DFT results

TiSi3NbC5 (P3m1); LDA; density of states within about 0.2 eV of the Fermi level 0.320 states/eV per atom
Y<sub>4</sub>Sb<sub>3</sub>S (Pmm2); r2SCAN; density of states within about 0.2 eV of the Fermi level 0.338 states/eV per atom
BiTeSe<sub>3</sub> (P2<sub>1</sub>/m), pressurized to 1.5 GPa; HSE06; density of states within about 0.2 eV of the Fermi level 0.239 states/eV per atom
TiCo<sub>2</sub>Al (P4/mmm), in the TiRu<sub>2</sub>Al lattice; PBEsol; density of states within about 0.2 eV of the Fermi level 0.507 states/eV per atom; mean Fermi velocity 3.310 10⁵ m/s; spin polarisation near the Fermi level 56.31 %; largest spin moment on one atom 0.695 μB [lab value: unstrained TiCo2Al (Fm-3m): ordered moment = 0.35 μB (for Co)]
La2MnAlSe6 (Fm-3m); PBEsol; density of states within about 0.2 eV of the Fermi level 0.254 states/eV per atom; spin polarisation near the Fermi level 30.72 %; largest spin moment on one atom 3.288 μB
Fe<sub>7</sub>Co (I4/mmm); r2SCAN; density of states within about 0.2 eV of the Fermi level 0.576 states/eV per atom; spin polarisation near the Fermi level -56.43 %; shear modulus (Hill average) 74.98 GPa; Young's modulus (Hill average) 197.9 GPa; elastic constant C11 304.9 GPa; elastic constant C12 86.19 GPa
Zr4InBi (Cmmm); r2SCAN; density of states within about 0.2 eV of the Fermi level 0.620 states/eV per atom
Ag<sub>4</sub>NiIn<sub>3</sub> (P2/m), +1% (100) biaxial strain; WC; density of states within about 0.2 eV of the Fermi level 0.348 states/eV per atom
CrRhGa (P3m1); rMGGAC (remark: doubtful); density of states within about 0.2 eV of the Fermi level 0.446 states/eV per atom; spin polarisation near the Fermi level 55.17 %; largest spin moment on one atom 3.494 μB
tetragonal TiRh, under uniaxial strain of +3% in the [001] direction; HSE12s (remark: doubtful: the average over energy may be far from the value at the Fermi level itself, and can even change the other way); density of states within about 0.2 eV of the Fermi level 0.739 states/eV per atom
Hf<sub>2</sub>Co<sub>2</sub>Ag (P4/mbm); HSE06; density of states within about 0.2 eV of the Fermi level 0.504 states/eV per atom
Y3Ge7 (Cmmm), +3.6% biaxial strain in the (001) plane; WC; density of states within about 0.2 eV of the Fermi level 0.382 states/eV per atom
Ni<sub>5</sub>GaP (P4/mmm), -1% (100) biaxial strain; LDA; density of states within about 0.2 eV of the Fermi level 0.169 states/eV per atom; energy relative to the unstrained cell 2.445 meV/atom; mean in-plane stress, positive in tension -3.645 GPa
FePt<sub>4</sub>Ni<sub>4</sub> (I4/mmm), under uniaxial strain of -0.8% in the [100] direction; PBEsol; density of states within about 0.2 eV of the Fermi level 0.958 states/eV per atom; spin polarisation near the Fermi level -25.23 %; largest spin moment on one atom 2.956 μB; energy relative to the unstrained cell 0.777 meV/atom; uniaxial stress, positive in tension -2.412 GPa
Ag<sub>2</sub>Sb<sub>2</sub>SeS<sub>5</sub> (Cm); LDA; density of states within about 0.2 eV of the Fermi level 0.485 states/eV per atom
HgInSb (C2/m); MN12-SX; density of states within about 0.2 eV of the Fermi level 0.302 states/eV per atom
Pt<sub>3</sub>Ni<sub>3</sub>PdSi<sub>2</sub> (I-4m2), pressurized to 6 GPa; MS2; density of states within about 0.2 eV of the Fermi level 0.728 states/eV per atom
Hf<sub>5</sub>Ir<sub>4</sub>Co (P4/mmm); r2SCAN (remark: not the ground state); density of states within about 0.2 eV of the Fermi level 0.582 states/eV per atom; spin polarisation near the Fermi level 5.78 %; largest spin moment on one atom 1.681 μB
ZrRuSi (P-62m); MS-B86bl; density of states within about 0.2 eV of the Fermi level 0.449 states/eV per atom
Y2PtZn (P4/mmm); r²SCAN-L; density of states within about 0.2 eV of the Fermi level 0.583 states/eV per atom; mean Fermi velocity 4.755 10⁵ m/s
In<sub>3</sub>Ga<sub>2</sub>AsSb<sub>4</sub> (R3m); LDA; density of states within about 0.2 eV of the Fermi level 0.046 states/eV per atom
Hf<sub>2</sub>Ge (I4/mcm), under uniaxial strain of +0.5% in the [001] direction; HSE12s+SOC (remark: doubtful); density of states within about 0.2 eV of the Fermi level 0.369 states/eV per atom
BaIrGa<sub>2</sub> (Cmcm); LDA (remark: doubtful); density of states within about 0.2 eV of the Fermi level 0.509 states/eV per atom
LuPt<sub>2</sub>Al<sub>2</sub> (P4/nmm), +2% [110] uniaxial strain, lateral dimensions fixed; PBEsol; density of states within about 0.2 eV of the Fermi level 0.477 states/eV per atom; energy relative to the unstrained cell 4.483 meV/atom; uniaxial stress, positive in tension 3.978 GPa